First-principles data

Within HSE03, the (110) surface of ScCo (Pm-3m) (13.0 Å film) (remark: doubtful) is found to have an electron work function of 3.4 eV.

Within HSEsol, a neutral Ir interstitial in Ir3RhSi4 (Pm) (32-atom cell) (remark: doubtful: a label or description may not fit the structure that was computed) is found to have a density of states N(E) averaged over approximately EF ± 0.4 eV of 0.233 states/eV per atom.

Mo2S3 (P21/m, No. 11) was studied in DFT (r2SCAN), where its volume equals 17 Å³ per atom. As measured, it has a volume of 16.48 Å³/atom (diffraction).

Within DFT (PBEsol), Hf on the Nb site in NbW6Mo (Cmmm, No. 65) (1 out of 4) is found to have an energy of substitution of 0.3 eV.

A neutral Pt vacancy (site 2 of 3) in ZrSnPt3Se10 (P3m1, No. 156) (45-atom simulation cell, with respect to the elemental phases) was studied in HSE06+D3(BJ) (remark: doubtful: it includes the strain energy of another functional's geometry), where its E_form equals 5.0 eV.

Within hybrid DFT (HSE06), PdTl2Br4Cl2 (I4/mmm, No. 139) is found to have a calculated density of 5.521 g/cm³, an average nearest-neighbor distance of 2.673 Å, a lattice parameter a of 7.317 Å, a length of lattice vector c of 10.18 Å, a mean nearest-neighbour distance of Cl of 2.313 Å and a mean nearest-neighbour distance of Br of 2.463 Å.

Within DFT (r2SCAN), As on the O site (next to 2 Ge and 1 Sn) in ordered Sn0.5Ge0.5O2 (Cmmm, No. 65) (1 out of 16) is found to have a lattice parameter a of 6.478 Å, a unit-cell edge length b of 6.874 Å, a length of lattice vector c of 3.114 Å, a ⟨dNN⟩ (dopant site, 3-fold coordination) of 2.349 Å and a volumetric strain based on volume per atom of 8.315 %.

Bi on the Se site (site 4 of 4) in Ta3MnSe8 (Imm2, No. 44) (1 out of 16) was studied in r2SCAN+rVV10 (remark: not the ground state), where its energy of substitution equals 0.8 eV.

Within hybrid DFT (HSE06), MoWGe2Si2 (Amm2) (remark: doubtful: it includes the strain energy of another functional's geometry) is found to have a mixing energy relative to WGeSi and MoGeSi in the Fmm2 structure of -2.083 meV/atom.

Within hybrid DFT (HSE06), the (100) Ca2Sc2Sb2P surface (I4/mmm, No. 139) (12.1 Å slab) (remark: doubtful: it includes the strain energy of another functional's geometry) is found to have a surface energy γ of 0.6 J/m².

I on the S site in La3Se2S (P-3m1, No. 164) (1 out of 4) was studied in DFT (PBEsol), where its density of states N(E) averaged over approximately EF ± 0.4 eV equals 0.589 states/eV per atom.

A (001) thin film of Au2Cu3 (t ≈ 15 Å, outermost Au atoms replaced with Li) was studied in DFT (PBEsol), where its theoretical band gap Eg equals 0.0 eV.

Co on the Ni site (site 1 of 2) in Ni3AgAl4 (P4/mmm, No. 123) (1 out of 12) was studied in GAM (remark: doubtful: it includes the strain energy of another functional's geometry), where its energy of substitution equals 0.4 eV.

Within hybrid DFT (HSE06), BaPt2P2 (I4/mmm, No. 139) is found to have a density of states N(E) averaged over approximately EF ± 0.4 eV of 0.330 states/eV per atom.

Within DFT (PBEsol), the (010) surface of MnCO3 (P2/c) (14.3 Å film) (remark: not the ground state) is found to have a maximum local spin moment of 4.318 μ_B.

A 2D sheet of Sb2S3 (P21/m, No. 11) (3 monolayers) was studied in r2SCAN+rVV10, where its hole effective mass mh* harmonically averaged over directions equals 0.206 m_e.

LaCoB2 (Cc, No. 9) was studied in DFT (r2SCAN), where its formation energy equals -0.2 eV atom⁻¹.

W on the Zr site in cubic BaZrO3 (1 out of 8) was studied in DFT (r2SCAN) (remark: doubtful), where its maximum local spin moment equals 0.944 μ_B.

Within DFT (LDA), a neutral Zr vacancy in ZrPd4Zn5 (P4/mmm) (40-atom cell, from the pure elements) (remark: doubtful: it includes the strain energy of another functional's geometry) is found to have an E_form of 3.0 eV.

the (10-10) Sr3AuIn3Ge2 surface (P-62m, No. 189) (6.5 Å slab) was studied in BLYP, where its density of states N(E) averaged over approximately EF ± 0.2 eV equals 1.017 states/eV per atom.

Within PET-OMat-S (machine-learned potential), Hf2TiSe6 (P-31m, No. 162) (remark: doubtful: it includes the strain energy of another functional's geometry) is found to have a formation energy of -1.2 eV atom⁻¹.

the (11-20) SrZnGa surface (P63/mmc, No. 194) (4.5 Å slab) was studied in r2SCAN+SOC (remark: doubtful), where its density of states N(E) averaged over approximately EF ± 0.2 eV equals 0.866 states/eV per atom.

PtNiS4 (P2/m, No. 10) was studied in HSE06+D3(BJ), where its density of states N(E) averaged over approximately EF ± 0.2 eV equals 0.115 states/eV per atom.

Within hybrid DFT (HSE06), Zr2AlC (R-3m) is found to have a theoretical band gap Eg of 0.0 eV.